{"formula": "ordered Mg0.5Zn0.5Te", "sg": "#115", "case": "-1.5% biaxial strain in the (001) plane", "xc": "RPBE", "theoretical band-gap energy [eV]": 1.8}
{"formula": "rock-salt SrSe", "case": "-0.75% uniaxial strain along [001]", "xc": "PBEsol", "crystallographic density Dx [g/cm³]": 4.680, "average nearest-neighbor distance [angstrom]": 3.074, "d_min(Se–first shell) [angstrom]": 3.074, "longest Se bond length in the first coordination shell [angstrom]": 3.101, "⟨ε⊥⟩ [%]": 0.092, "experiment": "unstrained SrSe (Fm-3m): density 4.54 g/cm³"}
{"formula": "ordered W0.625Mo0.375", "sg": "#155", "xc": "PBEsol", "N(E) within ~0.2 eV of EF [states/eV per atom]": 0.470, "modulus of rigidity (Hill average) [GPa]": 127.0, "Hill Young's modulus EH [GPa]": 334.0, "elastic stiffness constant C11 [GPa]": 460.2, "elastic stiffness constant C12 [GPa]": 202.0, "elastic stiffness constant C13 [GPa]": 239.1}
{"formula": "ZnSe", "sg": "#194", "xc": "LDA", "total energy per atom referenced to the zinc-blende (B3) structure [meV per atom]": 282.9}
{"formula": "zinc-blende InP", "sg": "F-43m", "xc": "PET-OMat-S+D3(BJ) (machine-learned potential)", "volume [Å^3/atom]": 26, "experiment": "volume 25.41 Å³/atom (diffraction)"}
{"formula": "NbGa3", "sg": "I4/mmm", "case": "on the lattice of NbAl3", "xc": "PBEsol", "basal-plane resistivity scaling figure of merit (ρ0λ) [10⁻¹⁶ Ω m²]": 56.68}
{"formula": "InAlO3", "sg": "#160", "xc": "MACE-MPA-0 (machine-learned potential)", "B0 [GPa]": 178}
{"formula": "ordered Hg0.5Zn0.5S", "sg": "#156", "xc": "PBE", "volume [Å^3/atom]": 23}
{"formula": "TiPdGe", "sg": "#216", "xc": "LDA", "volume [Å^3/atom]": 17, "experiment": "TiPdGe (P-62m): volume 15.52 Å³/atom (293 K, diffraction)"}
{"formula": "InAl2P3", "sg": "I-4m2", "xc": "GFN1-xTB (tight binding)", "volume [Å^3/atom]": 23}
{"formula": "CuIr3", "sg": "Pm-3m", "xc": "PET-OMAD-S (machine-learned potential)", "volume [Å^3/atom]": 14}
{"formula": "β-Sn", "sg": "I41/amd", "case": "at 1.5 GPa", "xc": "r2SCAN", "N(E) within ~0.2 eV of EF [states/eV per atom]": 0.434, "mean Fermi speed [10⁵ m/s]": 13.50}
{"formula": "cubic BAs", "case": "+3% biaxial strain in the (001) plane, other dimensions held", "xc": "PET-OMat-S+D3(BJ) (machine-learned potential)", "strain-induced change in total energy [meV per atom]": 23.66, "direction-averaged in-plane stress σip (positive for tension) [GPa]": 8.757}
{"formula": "hexagonal InN", "case": "+0.5% uniaxial strain along [0001]", "xc": "PBEsol", "B0 [GPa]": 134, "experiment": "unstrained InN (wurtzite, P63mc): bulk modulus 140 GPa (300 K, adiabatic, derived from measured elastic constants)"}
{"formula": "chalcopyrite LiGaTe2", "case": "at 2 GPa", "xc": "PET-OMAD-S (machine-learned potential)", "elastic stiffness constant C44 [GPa]": 19.95, "Poisson's ratio (Hill)": 0.338, "vL (polycrystal) [km s⁻¹]": 3.364, "polycrystalline transverse sound velocity [km s⁻¹]": 1.663, "θD from the mean sound velocity [K]": 184.0}
{"formula": "wurtzite GaN", "sg": "P63mc", "xc": "PBEsol", "B0 [GPa]": 190, "experiment": "bulk modulus 188 GPa (hexagonal)"}
{"formula": "Nb2W2CN", "sg": "#99", "xc": "r2SCAN", "N(E) within ~0.2 eV of EF [states/eV per atom]": 0.310}
{"formula": "C15 TaV2", "sg": "#227", "xc": "PBE", "N(E) within ~0.2 eV of EF [states/eV per atom]": 1.343}
{"formula": "cubic perovskite LiBaF3", "xc": "GW (G0W0@PBE)", "theoretical Eg^dir [eV]": 9.876, "experiment": "band gap 9.8 eV"}
{"formula": "Sr2NH", "sg": "#166", "xc": "PBEsol", "volume [Å^3/atom]": 19}
{"formula": "ZrAl3", "sg": "Pm-3m", "case": "on the lattice of ZrIr3", "xc": "PET-OMat-S (machine-learned potential)", "vL (polycrystal) [km s⁻¹]": 7.318, "polycrystalline transverse sound velocity [km s⁻¹]": 4.368, "θD from the mean sound velocity [K]": 574.5, "experiment": "unstrained ZrAl3 (I4/mmm): Debye temperature 577 K (single crystal, 295 K, from elastic constants, ultrasonic velocities)"}
{"formula": "Pd", "sg": "#225", "xc": "r2SCAN+rVV10", "volume [Å^3/atom]": 15, "experiment": "volume 14.75 Å³/atom (diffraction)"}
{"formula": "CsCl-type RhAl", "xc": "r2SCAN", "volume [Å^3/atom]": 13}
{"formula": "diamond (C)", "case": "+0.8% uniaxial strain along [001]", "xc": "GLLB-SC", "hole eff. mass (directional harmonic avg.) [mₑ]": 0.338, "experiment": "unstrained C (diamond, Fd-3m): hole mass 1.1 m_e (300 K)"}